At the optB88-vdW level, ScGa2AlN4 in Pmm2 shows a calculated band gap of 2.5 eV.

According to GGA-PBEsol, Ba3NAs in No. 194 (remark: doubtful) has a mean electronic relative permittivity of 11.08 and a long-wavelength refractive index (mean over directions) of 3.328.

At the PET-OMat-S (machine-learned potential) level, Nb2IrCo5 in No. 38 shows a lowest optical phonon at the zone centre (negative if imaginary) of 106.6 cm⁻¹.

According to PET-OMat-S (machine-learned potential), WPt2Cu in Pmmm (remark: without LO-TO splitting) has a top optical phonon of 192 cm-1.

At the MS1 level, RbNaMg2P2 in No. 99 shows a mean electron mass of 0.25 m_e.

According to GGA-PBEsol, LiTiRhPb in No. 216 (+1% uniaxial strain along [001]) has an energy relative to the unstrained cell of 0.407 meV/atom and a uniaxial stress, positive in tension of 0.822 GPa.

According to GGA-PBEsol, MgZn2S2Se in No. 156 has a lowest optical phonon at the zone centre (negative if imaginary) of 49.83 cm⁻¹, a mean electronic relative permittivity of 5.731, a mean lattice thermal conductivity at 300 K of 12.95 W/(m K), a lattice thermal conductivity across the c axis at 300 K of 14.46 W/(m K), a lattice thermal conductivity along the c axis at 300 K of 9.940 W/(m K) and a mean lattice thermal conductivity at 300 K with a single isotope of each element of 13.58 W/(m K).

At the MS1 level, Ag2RhCu in No. 99 shows an energy of formation of 0.2 eV/atom.

At the PBEsol+D3 level, Nowotny–Juza lithium zinc nitride (+1% uniaxial strain along [111]) shows a calculated band gap of 0.8 eV. As measured, unstrained LiZnN (F-43m) has a band gap of 1.91 eV (at an unstated temperature).

According to HSEsol, LuMoN3 in No. 40 has a calculated smallest direct gap of 2.433 eV.

According to PBEsol+SOC, InFeVBr6 in No. 149 (remark: not the ground state) has a net moment of 0.7 μB/atom.

At the GGA-PBEsol level, V4GaSiC2 in No. 187 shows a density of states within about 0.2 eV of the Fermi level of 0.491 states/eV per atom, a shear modulus (Hill average) of 134.7 GPa, a Young's modulus (Hill average) of 331.6 GPa, an elastic constant C11 of 353.6 GPa, an elastic constant C12 of 97.38 GPa and an elastic constant C13 of 152.0 GPa.